Simulation summary

Formula & Space group & System & Theory & Remark & Result & lab value \\
\hline
Ba3Sr3P4O16 & C2/m & N substituting for O (site 1 of 6), 1 in 16 & DFT (LDA) & doubtful: it includes the strain energy of another functional's geometry & substitution energy E$_{sub}$ 5.23 eV & - \\
GaAlB$_2$N$_4$ & P3m1 & neutral point defect Al$_{B}$ (4-fold site), supercell size: 32 atoms & DFT (LDA) & - & avg. 1NN radial relaxation around the defect (+ outward, − inward) 0.165 Å; largest displacement magnitude among host-lattice atoms 0.172 Å & - \\
ZnWO$_4$ & P2/c & (001)-oriented surface, 4.9 Å thick film & DFT-PBEsol & - & mean nearest-neighbour (NN) spacing 1.807 Å; slab thickness between the outermost nuclei 4.213 Å; closest atom–atom distance 1.785 Å & - \\
GaAlPSb & Pmm2 & neutral point defect Sb$_{Ga}$, 32-atom supercell, referenced to the pure elements & PET-OMat-S (machine-learned potential) & - & formation energy 1.57 eV & - \\
CuGaI$_4$ & C2/m & atomically thin sheet, 1 monolayer & PBE+D3(BJ) & - & work function 4.96 eV & - \\
ScAlN$_2$ & R$\bar{3}$m & (10$\bar{1}$0)-oriented surface, 3.5 Å thick film & DFT-PBE & - & mean nearest-neighbour (NN) spacing 1.948 Å; slab thickness between the outermost nuclei 2.349 Å; closest atom–atom distance 1.873 Å & - \\
Zn$_2$SeTe & P3m1 & (11$\bar{2}$0)-oriented surface, 8.2 Å thick film & PW91 & - & γ$_{surf}$ 0.25 J m-2 & - \\
YCuCoP2 & I-4m2 & (100) surface, 3.9 Å film & DFT-PBE & - & calculated bandgap 0.00 eV & - \\
HfZrO$_4$ & P$\bar{4}$m2 & neutral point defect V$_{O}$ (next to 2 Hf), supercell size: 24 atoms & DFT-PBEsol & - & largest displacement magnitude among host-lattice atoms 0.074 Å & - \\
Ba$_2$ZrTiO$_6$ & P4mm & - & HSEsol & - & calculated largest energy gap near the Fermi level 3.982 eV; calculated E$_{LUMO}$ − E$_{HOMO}$ 3.982 eV & Ba2ZrTiO6 (alloy, Pm-3m): band gap 3.3 eV (diffuse reflectance) \\
MnCl$_3$ & P3$_2$12 & atomically thin sheet, thickness of 2 layers & DFT (LDA) & not the ground state & highest spin moment of any atom 3.946 Bohr magnetons & - \\
Y2ScAlGa4N8 & C2/m & - & rev-vdW-DF2 & - & harmonic average of the effective mass of holes over crystal directions 0.591 m_e & - \\
ZnGaPS & R3m & neutral point defect P$_{S}$, 28-atom supercell, referenced to the pure elements & PET-OMat-S (machine-learned potential) & - & formation energy 1.47 eV & - \\
Mo$_2$P$_2$O & R$\bar{3}$m & (0001)-oriented surface, 6.2 Å thick film & DFT-PBE & - & electronic DOS in a window of about ±0.2 eV centered on the Fermi energy 0.947 states/eV per atom & - \\
Ni2InSb & Pmn21 & (100) surface, 7.7 Å film & DFT-PBEsol & - & work function 4.56 eV & - \\
LaZn5 & P6/mmm & - & SevenNet-l3i5 (machine-learned potential) & - & mean atomic volume 18.5 Å3/atom & volume 18.36 Å³/atom (296 K, diffraction) \\